{"formula": "Co4PtCu", "sg": "#25", "xc": "HSE06", "DOS within ~0.2 eV of EF [states/eV per atom]": 0.274, "spin polarization near the Fermi level [%]": -12.44, "largest single-site spin moment (m_max) [Bohr magnetons]": 2.336}
{"formula": "WRu4Co3", "sg": "#35", "case": "P = 1.5 GPa", "xc": "PBEsol", "magnetic moment [μ_B/atom]": 0.2}
{"formula": "Ba2SrTi3O9", "sg": "#8", "case": "sheared by +1.5% between the [001] and [100] axes", "xc": "PBEsol", "theoretical E_gap [eV]": 2.0}
{"formula": "CsNiO2", "sg": "Cmcm", "case": "spins ferromagnetic", "xc": "SCAN", "magnetic moment [μ_B/atom]": 0.2}
{"formula": "wurtzstannite copper zinc tin sulfide", "case": "P = 12 GPa", "xc": "AM05", "theoretical lowest direct bandgap [eV]": 0.744}
{"formula": "In2BiS", "sg": "#166", "xc": "PBEsol", "theoretical E_gap [eV]": 0.0}
{"formula": "RhLiZnGa", "sg": "Pm", "xc": "r2SCAN", "volume [Å³ per atom]": 14}
{"formula": "MnFe2Pb3", "sg": "Cmmm", "xc": "PBEsol", "volume [Å³ per atom]": 19}
{"formula": "SrTiH4", "sg": "#166", "xc": "optB88-vdW", "DOS within ~0.2 eV of EF [states/eV per atom]": 0.385}
{"formula": "BaMgAgGa", "sg": "#160", "xc": "N12", "DOS within ~0.2 eV of EF [states/eV per atom]": 0.723, "mean carrier speed at the Fermi energy [10⁵ m/s]": 3.495}
{"formula": "SrCaFeSnO6", "sg": "F-43m", "xc": "LAK", "reflectance at 589 nm [%]": 11.21, "refractive index at a wavelength of 589 nm": 1.751, "589 nm extinction coefficient": 0.566, "refractive index at a wavelength of 193 nm": 2.167, "193 nm extinction coefficient": 0.575}
{"formula": "strontium aluminate", "sg": "#4", "case": "under biaxial strain of -1.5% in the (100) plane, other dimensions fixed", "xc": "MACE-MPA-0+D3(BJ) (machine-learned potential)", "strain energy [meV atom⁻¹]": 3.235, "mean in-plane normal stress in the tension-positive convention [GPa]": -2.561}
{"formula": "Ag5Te2Cl", "sg": "C2/m", "case": "on the lattice of Ag5Se2Cl", "xc": "r2SCAN", "reciprocal of the direction-averaged inverse hole effective mass [m_0]": 0.449}
{"formula": "FrK2Ag3Sb2", "sg": "#166", "xc": "PET-MAD-S 1.6 (machine-learned potential)", "volume [Å³ per atom]": 34}
{"formula": "Ga5NAs3Sb", "sg": "#160", "xc": "r2SCAN", "volume [Å³ per atom]": 22}
{"formula": "Zn5SnS5Se", "sg": "Pm", "xc": "PET-OMat-S (machine-learned potential)", "Hill shear modulus [GPa]": 23.42, "Hill Young's modulus EH [GPa]": 60.76, "ν (Hill average)": 0.297, "speed of sound (longitudinal, polycrystalline) [km/s]": 4.385, "polycrystalline transverse sound velocity [km/s]": 2.356, "elastic Debye temperature θD [K]": 277.6}
{"formula": "NbAl8", "sg": "#139", "xc": "PET-OMat-S (machine-learned potential)", "formation energy from the elements [eV/atom]": -0.1}
{"formula": "NiCuAl", "sg": "Imma", "case": "at 4.5 GPa", "xc": "PBEsol", "DOS within ~0.2 eV of EF [states/eV per atom]": 0.490}
{"formula": "digadolinium carbide", "sg": "#166", "case": "uniaxially strained by -1% along [0001]", "xc": "HSE06", "magnetic moment [μ_B/atom]": 5.1, "expt.": "unstrained Gd2C (anti-CdCl2-type layered rhombohedral, R-3m): saturation moment per atom = 5.2 μB (single crystal, 2 K, vibrating sample magnetometry)"}
{"formula": "TiHfCN", "sg": "#160", "xc": "SCAN", "DOS within ~0.2 eV of EF [states/eV per atom]": 0.289, "mean carrier speed at the Fermi energy [10⁵ m/s]": 6.818}
{"formula": "WC-type ruthenium monoboride", "case": "uniaxially strained by +0.8% along [11-20]", "xc": "AM05", "DOS within ~0.2 eV of EF [states/eV per atom]": 0.290, "mean carrier speed at the Fermi energy [10⁵ m/s]": 6.396}
{"formula": "TCNE", "sg": "#215", "xc": "OFR2", "remark": "doubtful: it includes the strain energy of another functional's geometry", "E − E(P21/c) [meV atom⁻¹]": -351.0}
{"formula": "CaScMn2Ge2", "sg": "#164", "xc": "LDA", "remark": "doubtful: it includes the strain energy of another functional's geometry", "formation energy from the elements [eV/atom]": -0.3}
{"formula": "Cs2PbZn2S4", "sg": "#12", "xc": "PBEsol", "electron effective mass [m_0]": 0.47}